Computed values

| crystal | space group | system | method | result | experiment |
|---|---|---|---|---|---|
| monoclinic Hg2WO4 | C2/c | - | LDA | ΔEf -1.59 eV per atom | Hg2WO4 (phase not stated): formation enthalpy = -958 kJ/mol (298 K) |
| r-BN | - | -2% axial strain in the [11-20] direction | rev-vdW-DF2 | atomic volume 8.7 Å3/atom | unstrained BN (F-43m): volume = 5.91 Å³/atom (diffraction) |
| Sc2In2AlN5 | C2/m | - | PET-OMat-S (machine-learned potential) | lowest ω_opt(Γ) (< 0 if imaginary) 105.2 cm-1; orientation-averaged phonon thermal conductivity at 300 K 4.459 W m-1 K-1; average lattice thermal conductivity of the isotopically pure crystal at 300 K 4.460 W m-1 K-1 | - |
| KCo2P2 | I4/mmm | - | LDA | atomic volume 16.4 Å3/atom | - |
| Nb2WTaC4 | Cm | - | PET-OMat-S (machine-learned potential) | lowest ω_opt(Γ) (< 0 if imaginary) 127.7 cm-1 | - |
| triclinic K2Al2SeS3 | P1 | - | PBEsol | theoretical band gap 3.15 eV | - |
| rhombohedral Ru2NiCu | R-3m | - | PBEsol | theoretical band gap 0.00 eV | - |
| rhombohedral NaGaO2 | R-3m | biaxial ε∥ = +3%, (0001) plane | vdW-DF3-opt2 | theoretical Eg (direct) 2.777 eV | - |
| rhombohedral Pt3In4 | R-3m | with the lattice vectors of Rh3In4 | HISS | theoretical band gap 0.00 eV | - |
| In2AlP2As | I-4m2 | -0.8% biaxial strain in the (001) plane | M06-SX | theoretical Eg (direct) 1.847 eV | - |
| orthorhombic Sr2Ru4SiGe3 | Amm2 | - | PET-OMat-S (machine-learned potential) | Hill shear modulus 52.98 GPa; Young's modulus (Voigt–Reuss–Hill average) 128.1 GPa; frequency of the highest optical mode at Γ in the computed cell 380.7 cm-1; energy relative to the composition-weighted average of SrRu2Ge2 and SrRu2Si2 in their I4/mmm forms -2.052 meV per atom; Hill-averaged Poisson ratio 0.209; longitudinal wave speed cL in a polycrystal 4.522 km/s | - |
| monoclinic WP2 | C2/m | -3% axial strain in the [100] direction | HSE06 | theoretical band gap 0.00 eV | unstrained WP2 (Cmc21): band gap = 0 eV (a metal, no gap) |
| monoclinic Zr2CoNi | P21/m | biaxial ε∥ = +1%, (001) plane | r2SCAN | first-shell Co bond distance (max.) 2.807 Å; strain along the (001) plane normal -1.407 % | - |
| tetragonal Sc2Ti2BiSb | I4mm | - | r²SCAN+rVV10 | atomic volume 21.3 Å3/atom | - |
| rhombohedral Ge5S2Se3 | R-3m | - | PBEsol | bulk modulus K 68 GPa | - |
| tetragonal HfPdNi2Ge2 | P4mm | - | revTPSS | density of states N(E) averaged over approximately EF ± 0.2 eV 1.022 states/eV per atom | - |